Formula	Space group	Case	experiment	Theory	Calculated smallest direct gap [eV]
low cristobalite (SiO2)	-	(001)-oriented surface, 7.1 Å thin film	bulk SiO2 (P42/mnm): optical gap = 8.75 eV (single crystal, 290 K, optical absorption threshold)	PBE	3.534
antifluorite Li2O(311)	-	12.6 Å thin film	-	PBEsol+D3	2.961
trigonal Mg2CdZnO4(11-20)	P3m1, #156	5.0 Å thin film	-	PBE	1.740
3R-AgRhO2(11-20)	-	6.2 Å thin film	-	HSE06	1.519
zinc-blende GaP	F-43m	(110) surface, 3.8 Å film	bulk GaP (zincblende, F-43m): smallest direct gap = 2.78 eV (300 K, at zone centre)	r2SCAN	2.374
trigonal CdHgTe2(11-20)	P3m1, #156	9.2 Å thin film	-	B3LYP+D4	2.171
trigonal Mg2Zn2S3Se(11-20)	P3m1, #156	3.9 Å thin film	-	r2SCANh	4.204
trigonal Ga2TeSe	P3m1, #156	atomically thin sheet, 1L	GaTe0.5Se0.5 (alloy, monoclinic, C2/m): band gap = 1.8 eV (nanostructure, photoluminescence)	HSE06@PBE	1.927